Calculated properties

formula	symmetry	case	observed	functional	remark	result
FeGe2MnY	I-4m2	+1.5% biaxial strain parallel to (001)	-	HSE06	-	calculated bandgap energy 0.00 eV
BiNbO6Sr2	C2/m	-	-	PBEsol	-	mass per unit volume 6.513 g/cc; mean distance to the closest neighbouring atom 2.123 Å; length of lattice vector a 10.09 Å; cell parameter along the b axis 5.893 Å; unit cell dimension c 5.952 Å; conventional-cell β 124.3 °
ordered RbTe0.5Se0.5S2	P1	-	-	r2SCAN	-	calculated bandgap energy 1.43 eV
BiF6Mo	R-3	-	-	MGGAC	doubtful	harmonic average of the effective mass of holes over crystal directions 3.135 mₑ
Ti2FeCu9	P4/mmm	on the lattice of Ti2FeNi9	-	PBEsol	-	near-Fermi-level density of states (DOS, window half-width ≈ 0.4 eV) 1.289 states/eV per atom; spin polarization ratio near the Fermi energy -26.05 %; largest local magnetic moment (spin contribution) 2.397 μ_B
AlCoIrMn	P4/nmm	+2.4% strain applied along the [001] axis	-	r2SCAN	-	near-Fermi-level density of states (DOS, window half-width ≈ 0.2 eV) 0.579 states/eV per atom; spin polarization ratio near the Fermi energy 20.48 %; largest local magnetic moment (spin contribution) 3.571 μ_B; atomic orbital magnetic moment (most magnetic element) 0.036 μ_B; E(ε) − E(0) 3.509 meV/atom; uniaxial normal stress (compression negative) 3.625 GPa
C14H24N2NiO15P4	C2/c	-	-	LDA	-	largest local magnetic moment (spin contribution) 1.522 μ_B
C2H4N2S2	P21/c	at 4 GPa	-	PET-OMat-S+D3(BJ) (machine-learned potential)	without LO-TO splitting	maximum zone-center phonon frequency (no LO-TO splitting) 3032 cm^-1
Mg2Si	Pnma	at p = 4 GPa	Mg2Si (Fm-3m) at ambient pressure: band gap 0.78 eV (0 K)	HSE06	-	calculated bandgap energy 0.00 eV
AlC4CuN4	P-43m	-	-	PBEsol	-	cell volume per atom 19.6 Å3/atom
In3Ga3P2As4	P3m1	-	-	HSE06	-	calculated bandgap energy 0.78 eV
NpAu2Ge2	I4/mmm	-	-	MACE-MPA-0 (machine-learned potential)	not the ground state	elastic stiffness coefficient c44 16.96 GPa; polycrystalline Poisson's ratio ν (Hill average) 0.402; polycrystalline P-wave velocity 3.046 km/s; speed of sound (shear waves, polycrystal) 1.234 km/s; Debye temperature from elastic constants 152.4 K
HfSe2Te2V	P3m1	at p = 1.5 GPa	-	r2SCAN+rVV10	-	cell volume per atom 24.8 Å3/atom
Nb6V	C2/m	-	-	r2SCAN	-	cell volume per atom 17.4 Å3/atom
Gd6O12U	R-3	-	-	PBEsol	-	lowest zone-center optical phonon frequency (negative if imaginary) 86.19 cm^-1
Ir2Ni6PdPt3	Pmm2	-	-	PET-OMat-S (machine-learned potential)	-	incompressibility 217 GPa
Ca2HfS4	Pbam	-	-	r2SCAN	-	effective mass of electrons 0.58 mₑ
orthorhombic S2Si	Ibam	+2% strain applied along the [001] axis	unstrained S2Si (Ibam): volume 24.65 Å³/atom (diffraction)	r2SCAN+D3(BJ)	-	cell volume per atom 24.5 Å3/atom
MoPd	Pmma	-	-	r2SCAN	-	length of lattice vector a 4.460 Å; cell parameter along the b axis 2.719 Å; unit cell dimension c 4.956 Å; mass per unit volume 11.18 g/cc; mean distance to the closest neighbouring atom 2.719 Å; min. NN distance for Pd 2.719 Å
Sr2Rh2Ru	Immm	-	-	PBEsol	-	near-Fermi-level density of states (DOS, window half-width ≈ 0.2 eV) 0.978 states/eV per atom; spin polarization ratio near the Fermi energy 7.47 %; largest local magnetic moment (spin contribution) 0.714 μ_B
BaO6RuTi	P-31m	at p = 3 GPa	-	r2SCAN	-	length of lattice vector a 5.250 Å; unit cell dimension c 10.65 Å; mass per unit volume 4.996 g/cc; mean distance to the closest neighbouring atom 1.994 Å; minimum first-shell distance around Ru 1.913 Å; longest Ru–neighbour distance in the first coordination sphere 1.913 Å
P4Te3	R-3m	-	-	r2SCAN+D4	-	calculated bandgap energy 0.00 eV
Ag7Cu	Pmmm	-	-	PBEsol	-	near-Fermi-level density of states (DOS, window half-width ≈ 0.2 eV) 0.266 states/eV per atom; ΔE relative to P4/mmm 12.55 meV/atom
CrAl	Fd-3m	+3% biaxial strain in the (110) plane	-	PBEsol	-	avg. in-plane stress (+ = tension) 6.720 GPa